First-principles data

BiSeI (space group P6_3mc); r2SCAN+D3(BJ); energy of formation -0.6 eV/atom; vs measured: BiSeI (Pnma): formation enthalpy = -102.4 kJ/mol (powder, 298 K, EMF with an ionic-liquid electrolyte)
Ba2TaNbO6 (space group P4/mmm), 1 + 1 superlattice; DFT-LDA; density of states within about 0.4 eV of the Fermi level 0.248 states/eV per atom
wurtzite ZnS; BLYP+U; mean electron mass 0.16 m_e; vs measured: electron mass = 0.28 m_e (experimental value quoted from Madelung's 1992 compilation)
Sc4Hf2TlIn (space group P4/mmm), 2 + 2 superlattice; r2SCAN meta-GGA; energy of formation -0.2 eV/atom
Ir2CoNi (space group I-4m2); PET-OMat-S (machine-learned potential); energy of formation 0.0 eV/atom
Y3ZrRh4 (space group P4/mmm); DFT (PBEsol); volume 19 Å³/atom
Zr2Mn2Co2SnPb (space group P-4m2), 1 + 1 superlattice; HSE06 hybrid DFT (remark: not the ground state; doubtful: the cells may be in different spin or electronic states, so their differences needn't come from the stated change); calculated band gap 0.0 eV
Y4Zn2MgAl (space group P4/mmm), 1 + 1 superlattice; r2SCAN meta-GGA; volume 24 Å³/atom
HfZrAl3 (space group C2), 4 + 4 superlattice; LAK (remark: doubtful: it includes the strain energy of another functional's geometry); energy of formation -0.5 eV/atom
Ni2Pd2Au (space group Pmmn), 2 + 2 superlattice; r2SCAN meta-GGA; density of states within about 0.4 eV of the Fermi level 1.005 states/eV per atom; spin polarisation near the Fermi level -71.64 %; largest spin moment on one atom 0.930 μB
RuSiTe4 (space group P21/c), 1 + 1 superlattice; DFT-LDA; density of states within about 0.4 eV of the Fermi level 0.417 states/eV per atom
RuSi2 (space group P4/mmm); SCAN; density of states within about 0.4 eV of the Fermi level 0.265 states/eV per atom
TiS (space group P-6m2); PBEsol+SOC; density of states within about 0.4 eV of the Fermi level 0.355 states/eV per atom
CrWMn2O8 (space group C2/m), 2 + 2 superlattice; r2SCAN meta-GGA; mean distance from Cr to its 4 nearest neighbours 1.669 Å; mean distance from W to its 4 nearest neighbours 1.780 Å
Cr4Ga (space group I4/m); r2SCAN-L; reflectance at 589 nm 63.54 %; refractive index at 589 nm 4.820; extinction coefficient at 589 nm 4.360; refractive index at 193 nm 1.538; extinction coefficient at 193 nm 2.316
Mn10FeCo (space group Cmmm), 2 + 2 superlattice; DFT (PBEsol) (remark: doubtful); mean distance from Fe to its 12 nearest neighbours 2.447 Å
MnSeTe, sheet, two layers, turned 180°, Se over Se; r2SCAN+rVV10; lattice constant a 3.693 Å; mean distance to the nearest neighbour 2.564 Å; height between the outermost atoms 8.924 Å; spacing of the two layers' centres 5.971 Å
MoFePt2 (space group P4/mmm); mBEEF; density of states within about 0.4 eV of the Fermi level 0.564 states/eV per atom; spin polarisation near the Fermi level -22.83 %; largest spin moment on one atom 3.212 μB
IrPtSi2 (space group Pmc2_1), 1 + 1 superlattice; LAK; density of states within about 0.4 eV of the Fermi level 0.142 states/eV per atom
CsAuSeS (space group P2/m), 4 + 4 superlattice; HSE06 hybrid DFT; calculated band gap 1.9 eV
CaPbP2 (space group I-42d); rSCAN; volume 29 Å³/atom
YCo3Ni2 (space group P6/mmm); MS-B86bl; net moment 0.8 μB/atom
Mg2Pd3Au3 (space group Pmm2), 1 + 1 superlattice; DFT-LDA; density of states within about 0.4 eV of the Fermi level 0.353 states/eV per atom
Mg2Zn2SSe3 (space group Fmm2), 1 + 1 superlattice; r2SCAN meta-GGA; hole mass (harmonic mean over directions) 0.446 m_e
HfZr2Rh3 (space group Immm); r2SCAN meta-GGA; volume 18 Å³/atom
ZrCuGa (space group P63/mmc); DFT-LDA; density of states within about 0.4 eV of the Fermi level 0.705 states/eV per atom
NaAgCdSeS (space group P3m1), 1 + 1 superlattice; HSE06 hybrid DFT; calculated band gap 0.5 eV
Fe2CoNi2Ir7 (space group Cmm2), 2 + 2 superlattice; MACE-MPA-0 (machine-learned potential); bulk modulus 287 GPa
RhAl2 (space group Fm-3m); TASK; density of states within about 0.4 eV of the Fermi level 0.402 states/eV per atom
TaRhCuNi3 (space group R3m); r2SCAN+rVV10 (remark: doubtful: it includes the strain energy of another functional's geometry); energy of formation -0.2 eV/atom
TaNb2Mo3 (space group Cmmm); WC; density of states within about 0.4 eV of the Fermi level 0.713 states/eV per atom
Ti2Si (space group P4/nmm); DFT (PBEsol); elastic constant C33 311.7 GPa; elastic constant C44 80.97 GPa; Poisson's ratio (Hill average) 0.344